Simulation summary

r2SCAN+U predicts that NaTl2CrCl6 (#164) has a largest atom-resolved magnetic moment of 2.75 Bohr magnetons, a saturation magnetisation μ_0M_s of 0.00 T and a min(E_non-FM) − EFM of -1 meV per magnetic atom.

DFT (PBE) gives BaGdF5 (#15) a largest atom-resolved magnetic moment of 6.83 Bohr magnetons, a saturation magnetisation μ_0M_s of 0.73 T and a min(E_non-FM) − EFM of -0.2 meV per magnetic atom.

r2SCAN+D4 predicts that LiH2PO4 (#7) has a net magnetic moment μ of 0.00 μ_B/atom.

r2SCAN+rVV10 predicts that Al3O4F (#148) has an average volume per atom of 8.9 Å³ per atom.

r2SCAN, of the electrons alone, at long wavelengths predicts that RhPSe (#198) has an index of refraction of 4.179 and a birefringence of 0.000.

r2SCAN meta-GGA gives CoO2 (P42/mnm) a net magnetic moment μ of 0.33 μ_B/atom.

HSE06+D3 gives Ba2LaBiO6 (#148) an average volume per atom of 16.4 Å³ per atom.

r2SCAN meta-GGA gives Ba2AuBi (#225) a density of 7.76 g/cm^3, a signed distance to the hull of all other phases (positive above) of 25 meV atom⁻¹ and a cohesive energy Ec of 3.47 eV per atom.

r2SCAN meta-GGA predicts that cubic perovskite CsSrF3 has a net magnetic moment μ of 0.00 μ_B/atom.

r2SCAN meta-GGA predicts that ZrReMn (#74) has a net magnetic moment μ of 0.00 μ_B/atom.

r2SCAN meta-GGA predicts that LiMgPtAs (#216) has a density of 8.20 g/cm^3, a signed distance to the hull of all other phases (positive above) of 194 meV atom⁻¹, a cohesive energy Ec of 3.59 eV per atom and a density of states at the Fermi energy of 0.126 per eV per atom.

DFT (PBE) gives LiOCN (Cm) a density of 1.58 g/cm^3 and a cohesive energy Ec of 5.46 eV per atom.

HSE06 hybrid DFT predicts that β-B2O3 (#36) has a theoretical minimum direct energy gap of 10.89 eV and a density of 3.11 g/cm^3. When it is measured, the density is 3.11 g/cm³ (B2O3-II).

r2SCAN+rVV10 predicts that RbRa2SbBr2 (P-3m1) has a formation energy from the elements of -1.77 eV per atom.

r2SCAN meta-GGA predicts that Rb2SnTeO6 (#163) has a theoretical minimum direct energy gap of 3.29 eV.

r2SCAN meta-GGA predicts that CrGa4 (#229) has a formation energy from the elements of -0.10 eV per atom.

HSE06 hybrid DFT gives Zn3As2 (#115) (spin-unpolarized) a theoretical band gap of 0.00 eV. When Zn3As2 (I41/acd) is measured, the band gap is 1.0 eV.

r2SCAN meta-GGA gives Pd3Pb2Se2 (#166) a density of 9.73 g/cm^3, a signed distance to the hull of all other phases (positive above) of 6 meV atom⁻¹, a cohesive energy Ec of 3.74 eV per atom and a density of states at the Fermi energy of 0.38 per eV per atom. In the lab, Pd3Pb2Se2 (phase not stated) shows a density of 10.131 g/cm³ (X-ray density).

r2SCAN+D4 gives LiGaAsCl7 (#186) an average volume per atom of 28.0 Å³ per atom.

r2SCAN+U gives BaHoFe4O7 (#5) a density of 5.95 g/cm^3 and a signed distance to the hull of all other phases (positive above) of 45 meV atom⁻¹.

HSE06 hybrid DFT gives NaAu2P3 (#15) a theoretical band gap of 1.03 eV.

HSE06 hybrid DFT predicts that SiBr2F2 (Fmm2) has a formation energy from the elements of -2.10 eV per atom.

r2SCAN meta-GGA gives CrMnAs (#216) a formation energy from the elements of -0.28 eV per atom.

r2SCAN meta-GGA gives CeNH (#216) a net magnetic moment μ of 0.00 μ_B/atom.

r2SCAN meta-GGA predicts that CuCr2Se3Cl (#46) has a net magnetic moment μ of 0.86 μ_B/atom. Experimentally, CuCr2Se3Cl (spinel, Fd-3m) has a saturation moment per atom of 0.629 μB.

r2SCAN fit to orders predicts that CrThSe3 (Pnma) has a spin-wave bandwidth from exchange constants fitted to magnetic orderings of 38 meV, a Weiss constant from a fit to ordered spin states of 131 K and a spin-wave stiffness D from energy mapping of 53 meV Å².

r2SCAN meta-GGA predicts that CuCdVO4 (#63) has a G of 35.7 GPa and an E-modulus of 97 GPa.

r2SCAN+D4 predicts that (SOCl2)(PO2Cl3) (#1) has an average volume per atom of 23.1 Å³ per atom.

r2SCAN meta-GGA predicts that LiV2HO2 (#164) has a net magnetic moment μ of 0.00 μ_B/atom.

r2SCAN meta-GGA gives B5CN (#5) a density of 2.72 g/cm^3, a signed distance to the hull of all other phases (positive above) of 137 meV atom⁻¹ and a cohesive energy Ec of 6.54 eV per atom.

r2SCAN meta-GGA predicts that B2 RuAl (#221) has a density of 8.02 g/cm^3, a signed distance to the hull of all other phases (positive above) of -74 meV atom⁻¹, a cohesive energy Ec of 5.66 eV per atom and a density of states at the Fermi energy of 0.77 per eV per atom. When RuAl (Pm-3m) is measured, the density is 7.87 g/cm³ (CsCl type (B2), theoretical density).

DFT (PBE) predicts that Li2SnS3 (#12) has a density of 3.40 g/cm^3, a signed distance to the hull of all other phases (positive above) of 26 meV atom⁻¹ and a cohesive energy Ec of 3.49 eV per atom. When Li2SnS3 (monoclinic, C2/c) is measured, the density is 3.507 g/cm³ (X-ray density).